Simulation summary

orthorhombic HfSnO<sub>4</sub> (space group Pmma); r²SCAN+D3(BJ)-ATM; calculated band gap 3.57 eV
rhombohedral NiAl<sub>3</sub> (space group R-3m), -0.75% biaxial strain parallel to (0001); DFT-PBE; calculated band gap 0.00 eV; vs expt.: unstrained NiAl3 (Pnma): band gap 0 eV (metallic, no gap)
AlGaAuP3 (space group #156); r²SCAN+D3(BJ); calculated band gap 0.00 eV
NaLiSiH6 (space group F-43m), -0.5% uniaxial strain along [111]; PBEsol+D3(BJ); calculated band gap 1.46 eV
trigonal Ge<sub>2</sub>As<sub>2</sub>Te<sub>5</sub> (space group P-3m1); DFT (LDA); calculated band gap 0.32 eV
monoclinic CdMnS<sub>2</sub> (space group Cm), -2.4% strain applied along the [010] axis; DFT-PBE; calculated band gap 1.25 eV; vs expt.: unstrained Mn0.5Cd0.5S (alloy): optical gap 2.24 eV (powder, direct-gap plot, (αhν)^2, diffuse reflectance Tauc plot)
β-quartz SiO<sub>2</sub>, +2% biaxial strain parallel to (11-20); DFT-HSE06; calculated band gap 7.40 eV; vs expt.: unstrained SiO2 (amorphous, fused silica): band gap 9.0 eV (298 K)
rhombohedral SrHfO<sub>3</sub> (space group R3m), using the SrTiO<sub>3</sub> cell parameters; DFT-HSE06; calculated band gap 5.63 eV; vs expt.: unstrained SrHfO3 (cubic perovskite, Pm-3m): band gap 6.1 eV
tetragonal Fe<sub>2</sub>RuPd (space group P4/mmm), using the Fe<sub>2</sub>CoPd cell parameters; DFT-PBEsol; calculated band gap 0.00 eV
In6Ga2Te7S (space group Amm2); DFT-HSE06; calculated band gap 0.37 eV
cubic Li<sub>3</sub>Ag (space group Fm-3m), +1.6% biaxial strain parallel to (001); DFT-PBEsol; calculated band gap 0.00 eV
α-Si<sub>3</sub>N<sub>4</sub> (space group P31c); HSE06@PBE; calculated band gap 6.13 eV; vs expt.: optical gap 5.6 eV (powder, diffuse reflectance edge)
1T-HfSe<sub>2</sub> (space group P-3m1), at 2 GPa; r²SCAN+rVV10; calculated band gap 0.50 eV; vs expt.: HfSe2 (P-3m1) at ambient pressure: band gap 1.13 eV
ullmannite NiSbS, +0.8% biaxial strain parallel to (001); DFT-PBEsol; calculated band gap 0.00 eV; vs expt.: unstrained NiSbS (P213): band gap 0 eV (metallic, no gap)
hexagonal NbCo<sub>6</sub>Ge<sub>3</sub>Si<sub>3</sub> (space group P6mm), under +1.5% shear between [0001] and [1-100]; DFT-PBEsol; calculated band gap 0.00 eV
WMoO6, sheet, +1.6% biaxial strain in its plane; PW91 (remark: doubtful: so small a gap may close between the k-points); calculated band gap 0.07 eV
tetragonal TaWCr<sub>2</sub>N<sub>2</sub> (space group P4mm); DFT-PBEsol (remark: doubtful); calculated band gap 0.00 eV
monoclinic ZnC<sub>2</sub>Se<sub>2</sub> (space group Pc), using the CdC<sub>2</sub>Se<sub>2</sub> cell parameters; PBEsol+D3(BJ); calculated band gap 0.00 eV
hexagonal Ca<sub>3</sub>TiCAs<sub>2</sub> (space group P-6m2), at 2 GPa; DFT-PBE (remark: not the ground state); calculated band gap 0.00 eV
BAs (space group P63/mmc); optB88-vdW; calculated band gap 0.00 eV; vs expt.: BAs (zincblende, F-43m): band gap 1.83 eV (single crystal, UV-Vis transmission)
paraelectric SrBi<sub>2</sub>Ta<sub>2</sub>O<sub>9</sub> (space group I4/mmm), -3% biaxial strain parallel to (001); DFT-r2SCAN; calculated band gap 2.55 eV; vs expt.: unstrained SrBi2Ta2O9 (Cmc21): band gap 3.94 eV (photoconductivity)
tetragonal ordered Sr<sub>0.5</sub>Ba<sub>0.5</sub>Hf<sub>0.5</sub>Zr<sub>0.5</sub>O<sub>3</sub> (space group P4/mmm); DFT-PBEsol; calculated band gap 3.32 eV
tetragonal Ba<sub>2</sub>ScNbO<sub>6</sub> (space group P4/mmm); r²SCAN+rVV10; calculated band gap 0.84 eV
NaBiZr2O6 (space group R3), -1% biaxial strain in the (10-10) plane; HSE06@PBE; calculated band gap 4.39 eV